Compound	Space group	System	Functional	Remark	Result	measured
monoclinic ordered Hf₀.₇₅Ti₀.₂₅S₀.₅Se₁.₅	No. 12	-	HSE06+D3(BJ)	-	calculated smallest direct gap 0.815 eV	-
trigonal Zr₃SSe₂Te₃	No. 156	-	r2SCAN+rVV10	-	calculated band gap 0.00 eV	-
triclinic ordered Sn₀.₃₇₅Ge₀.₆₂₅Se	No. 1	-	PET-MAD-S 1.6 (machine-learned potential)	doubtful: it includes the strain energy of another functional's geometry	formation energy -0.28 eV per atom	-
tetragonal AgSe	No. 87	-	LDA	-	density of states within about 0.2 eV of the Fermi level 0.336 states/eV per atom	-
rhombohedral CaSnO₃	No. 148	-	r2SCAN	-	calculated smallest direct gap 4.055 eV	-
cubic Au	No. 225	+2.4% uniaxial strain along [110], other dimensions held	HSEsol	-	calculated band gap 0.00 eV	unstrained Au (Fm-3m): band gap = 0 eV (a metal, no gap)
orthorhombic ordered Mg₀.₂Cd₀.₄Zn₀.₄O	No. 21	-	r2SCAN	-	volume 13.5 Å³ per atom	-
orthorhombic Sc₂ZrNiCu₂Ga₃	No. 46	-	HSE06	-	density of states within about 0.4 eV of the Fermi level 0.340 states/eV per atom	-
orthorhombic SiBr₃At	No. 31	-	r2SCAN+D3(BJ)	-	mean electron effective mass 0.80 electron masses	-
tetragonal Rb₂TlScCl₆	No. 123	-	PET-OMAD-S (machine-learned potential)	-	volume 31.9 Å³ per atom	-
cubic Ni₄AgSe₈	No. 216	+2.4% uniaxial strain along [111], other dimensions held	HSE06	-	calculated band gap 0.00 eV	-
tetragonal MoCo₂Ni	No. 139	-	EAM (force field)	doubtful: it relaxed to a cell whose proportions differ from the given one's by over 8%; without LO-TO splitting	highest zone-center phonon frequency 283 cm⁻¹	-
orthorhombic ordered Cu₂Cd₀.₅Hg₀.₅Br₄	No. 38	-	PBEsol	doubtful: the gap is so narrow that the bands may be inverted	hole mass (harmonic mean over directions) 0.412 m_e	-
tetragonal Co₂Rh₃Al₃	No. 123	-	r2SCAN	-	formation energy -0.66 eV per atom	-
orthorhombic Ru₃Ir₄Co	No. 38	-	MS-PBEl	-	calculated band gap 0.00 eV	-
trigonal RbZnInCl₆	No. 149	-	r2SCAN	-	bulk modulus 20 GPa	-
triclinic BaSc₂Se₄O₁₂	No. 2	-	r2SCAN	-	formation energy -2.03 eV per atom	-
V2Re7	P-3m1	-2.4% biaxial strain in the (0001) plane	HSE06	-	density of states within about 0.2 eV of the Fermi level 0.589 states/eV per atom; energy relative to the unstrained cell 32.36 meV/atom; mean in-plane stress, positive in tension -15.23 GPa	-
tetragonal La₂PdMgSb₂O₂	No. 115	-	PBEsol+DMFT	-	largest lasting moment of a d shell in the paramagnet 0.022 μB; largest instantaneous moment of a d shell 0.636 μB; mass enhancement of the quasiparticles 1.011	-
trigonal CsScCuF₆	No. 149	-	r2SCAN	-	density of states within about 0.2 eV of the Fermi level 0.616 states/eV per atom; spin polarisation near the Fermi level -100 %; largest spin moment on one atom 0.781 μB	-
YSi3	Pm-3m	-	LDA	-	elastic constant C33 149.4 GPa; elastic constant C44 73.44 GPa; Poisson's ratio (Hill average) 0.257; longitudinal speed of sound in a polycrystal 6.322 km/s; transverse speed of sound in a polycrystal 3.618 km/s; elastic Debye temperature 467.2 K	-
tetragonal EuMgAl₃	No. 119	-	HISS	-	elastic constant C13 27.51 GPa; elastic constant C33 120.4 GPa; elastic constant C44 51.75 GPa; largest spin moment on one atom 7.020 μB; Poisson's ratio (Hill average) 0.176; longitudinal speed of sound in a polycrystal 5.430 km/s	-
orthorhombic Al₂GaPAs₂	No. 44	-	PBEsol	-	density 3.836 g/cm³; mean distance to the nearest neighbour 2.397 Å; lattice constant a 3.960 Å; lattice constant b 11.88 Å; lattice constant c 5.603 Å; mean distance from the Al site to its 4 nearest neighbours 2.430 Å	-
CoNiSi4	Pmmn	+1.5% biaxial strain in the (100) plane	r2SCAN	-	longest distance from Co to its first shell of neighbours 2.326 Å; strain normal to the (100) plane -1.200 %	-
tetragonal ordered Sr₀.₅Ca₀.₅F₂	No. 123	-1% biaxial strain in the (001) plane	HSE06	-	mean electron effective mass 0.56 electron masses	-
monoclinic Sn₂Sb₂Te₃S₂	No. 8	-	r2SCAN	-	lattice constant a 13.70 Å; lattice constant b 6.012 Å; lattice constant c 9.638 Å; density 5.376 g/cm³; mean distance to the nearest neighbour 2.754 Å; β of the conventional cell 133.7 °	-
trigonal CoNiV₂As₄	No. 164	-	SevenNet-l3i5 (machine-learned potential)	-	lowest optical phonon at the zone centre (negative if imaginary) 86.09 cm⁻¹	-
tetragonal InMnOSe	No. 129	-	r2SCAN	-	net magnetic moment 0.97 μB per atom	-
monoclinic Cs₂Ca₂H₂Cl₃F	No. 12	-	HSE06	-	density 3.020 g/cm³; mean distance to the nearest neighbour 2.662 Å	-
cubic ZrPdCuIn	No. 216	-	LDA	-	density of states within about 0.2 eV of the Fermi level 0.377 states/eV per atom; mean Fermi velocity 4.664 10⁵ m/s	-
VPt3Zn2	P4/mmm	-	OFR2	-	density of states within about 0.2 eV of the Fermi level 0.530 states/eV per atom	-
rhombohedral Ca₂Ni₆SnC	No. 166	-	MACE-MPA-0 (machine-learned potential)	-	elastic constant C44 54.63 GPa; Poisson's ratio (Hill average) 0.295; longitudinal speed of sound in a polycrystal 5.016 km/s; transverse speed of sound in a polycrystal 2.705 km/s; elastic Debye temperature 362.1 K	-